Simulation summary

Compound  Space group  System  Functional  Remark  Result  measured
Cs3IBr2  P-6m2  -  r2SCAN  -  atomic volume 52.0 Å³/atom  -
HfSiC2  P3m1  -  r2SCAN  -  calculated E_gap 1.06 eV  -
Zn2C  Fm-3m  -  LDA  -  ν (Hill average) 0.266; vL (polycrystal) 6.274 km s⁻¹; S-wave velocity of the polycrystalline material 3.544 km s⁻¹; Debye temperature ΘD from the average sound velocity 528.7 K  -
Sn3Si7  R3m  -  PW91  doubtful  mean density of states in a window of roughly ±0.2 eV centred on EF 0.060 states/eV per atom  -
YYbAl2O6  P-3m1  -  PBEsol  -  Debye temperature ΘD from the average sound velocity 577.1 K  -
baddeleyite-type TiO2  P21/c  at 8 GPa  r2SCAN  -  calculated E_gap 2.56 eV  TiO2 (anatase, I41/amd) at ambient pressure: band gap 3.3 eV (powder, UV-vis diffuse reflectance)
CuRhO2  R-3m  6 GPa  PBE  -  atomic volume 10.7 Å³/atom  CuRhO2 (R-3m) at ambient pressure: volume 11.71 Å³/atom (diffraction)
aluminum orthoniobate  P-4m2  20 GPa  PBE  -  relative change in volume ΔV/V0 -8.880 %  -